Calculated properties

HSE06+D3 gives thiourea (thiocarbamide) (Pnma) (at 6 GPa) a cell parameter a of 6.525 Å, a lattice parameter b of 7.881 Å, a unit cell dimension c of 5.196 Å, a calculated density of 1.892 g/cm^3, an average nearest-neighbor distance of 1.136 Å and a shortest bond length from C to its first coordination sphere of 1.322 Å. Measurements on CH4N2S (Pnma) find a = 7.657, b = 8.588, c = 5.485 Å (diffraction, on the paper's own axes).
r2SCAN+rVV10 predicts that Ni2Al3 (I4/mmm) has an atomic volume of 12.4 Å3/atom.
HSE06 hybrid DFT gives Fe6In2N (Fm-3m) (remark: doubtful: it includes the strain energy of another functional's geometry) a heat of formation of 0.25 eV atom⁻¹.
DFT (PBEsol) predicts that ZrNbCN (P4/mmm) has a calculated band gap of 0.00 eV.
HSE06+D3(BJ) gives C14H16N2O6 (P-1) (at 4 GPa) a calculated band gap of 2.25 eV.
r2SCAN+D3(BJ) predicts that zinc indium selenide (R3m) has a heat of formation of -0.68 eV atom⁻¹.
HSE06+D3(BJ) gives Hf3TiSe8 (R-3m) (cell parameters taken from Hf3ZrSe8) a calculated E_g^dir of 0.937 eV and a median optical transition energy of 3.720 eV.
HSE06 hybrid DFT gives In4Ga2P5As (P3m1) (uniaxial [1-100] strain of +4.5%, laterally clamped) a calculated band gap of 0.61 eV.
LAK predicts that SnGa2GeP4 (Fmm2) (remark: doubtful: it includes the strain energy of another functional's geometry) has a heat of formation of -0.10 eV atom⁻¹.
DFT (PBEsol) gives NbMoCN (P3m1) an electronic DOS in a window of about ±0.2 eV centered on the Fermi energy of 0.399 states/eV per atom.
HSE06 hybrid DFT gives GaBN2 (P-4m2) (uniaxial [110] strain of +2%, laterally clamped) (remark: doubtful: the result may have an error that comes from the set-up or the analysis) a hole effective mass m_h* harmonically averaged over directions of 0.550 m₀.
rVV10 gives C3H9In (P42/n) (remark: doubtful) a hole effective mass m_h* harmonically averaged over directions of 5.274 m₀.
DFT (PBEsol) gives Nb11W (Immm) a lowest q = 0 optical phonon frequency ν_opt (minus sign if imaginary) of 100.6 cm^-1.
r2SCAN meta-GGA gives Hf4InGaC2 (R-3m) a cell parameter a of 3.296 Å, a unit cell dimension c of 42.98 Å, a calculated density of 11.37 g/cm^3 and an average nearest-neighbor distance of 2.455 Å.
MACE-MPA-0 (machine-learned potential) predicts that Zr4ZnC2Bi (P-6m2) has an elastic stiffness c44 of 50.62 GPa, a Poisson's ratio from the Hill-averaged bulk and shear moduli of 0.280, a longitudinal sound speed in the polycrystalline material of 4.872 km s⁻¹, a v_t (polycrystal) of 2.695 km s⁻¹ and a Debye characteristic temperature from elastic data of 341.3 K.
HSE06 hybrid DFT gives Li5PS (P4/mmm) an atomic volume of 13.9 Å3/atom.
TM predicts that Ta5VPt2 (P-4m2) (ferromagnetically ordered) has an electronic DOS in a window of about ±0.4 eV centered on the Fermi energy of 0.981 states/eV per atom, a degree of spin polarisation around E_F of 7.51 % and a largest single-site spin moment (m_max) of 0.656 μB.
PET-OMat-S+D3(BJ) (machine-learned potential) gives Ag4SiGeS6 (Cm) (at 8 GPa) an atomic volume of 18.1 Å3/atom.
optB88-vdW gives TiNi3SiGe (P-6m2) a calculated band gap of 0.00 eV.
evGW0@r2SCAN gives silver indium ditelluride (Pmc21) a median optical transition energy of 4.040 eV.
HSE06 hybrid DFT predicts that Y4Rh2Co2BC (I4/mmm) (-1.5% uniaxial strain parallel to [001]) has an electronic DOS in a window of about ±0.2 eV centered on the Fermi energy of 0.302 states/eV per atom, a degree of spin polarisation around E_F of -0.15 % and a largest single-site spin moment (m_max) of 1.439 μB.
DFT (PBEsol) gives Nb5Au3 (P4/mmm) an atomic volume of 17.1 Å3/atom.
PET-MAD-S 1.6 (machine-learned potential) predicts that BaTaP2 (R-3m) (remark: without LO-TO splitting) has a top zone-centre optical mode of 356 cm^-1.
r2SCAN meta-GGA gives ZnHg4Se2Te3 (Cm) a heat of formation of -0.29 eV atom⁻¹.
r2SCAN meta-GGA predicts that In5Al3P4Sb4 (R3m) (biaxially strained by +0.8% in the (0001) plane) has an energy difference ΔE with respect to the unstrained lattice of 1.349 meV atom⁻¹ and a mean biaxial stress (tension positive) of 0.951 GPa.
SevenNet-l3i5 (machine-learned potential) gives PdNiSn4 (P4/mmm) a lowest q = 0 optical phonon frequency ν_opt (minus sign if imaginary) of 44.36 cm^-1.
HSE06 hybrid DFT gives BaFeNiP2O8 (R3) a calculated band gap of 0.00 eV.
DFT (PBEsol) predicts that Rb3CrTe4 (I-43m) has an atomic volume of 39.4 Å3/atom.
MS-B86bl predicts that Cs2CrBr6 (Fm-3m) has a calculated band gap of 0.00 eV.
GW (G0W0 from PBE) predicts that SrPbPBr (Pmm2) has an energy at which optical absorption first reaches 10 per micrometre of 2.400 eV, a R(589 nm) of 23.43 %, a refractive index n (λ = 589 nm) of 2.874, an extinction coefficient k at 589 nm of 0.076, a refractive index n (λ = 193 nm) of 1.105 and an extinction coefficient k at 193 nm of 1.398.
DFT (PBEsol) predicts that MgSc2O (R-3m) has an electronic DOS in a window of about ±0.2 eV centered on the Fermi energy of 0.598 states/eV per atom, a mean Fermi velocity ⟨v_F⟩ of 2.584 10⁵ m/s, a modulus of rigidity (Hill average) of 42.08 GPa, a Young's modulus (Voigt–Reuss–Hill average) of 107.5 GPa, an elastic stiffness c11 of 179.9 GPa and an elastic stiffness c12 of 33.55 GPa.
MS-PBEl gives In4SbSe3 (I4/mmm) (+1% biaxial strain in the (001) plane) a calculated band gap of 0.00 eV.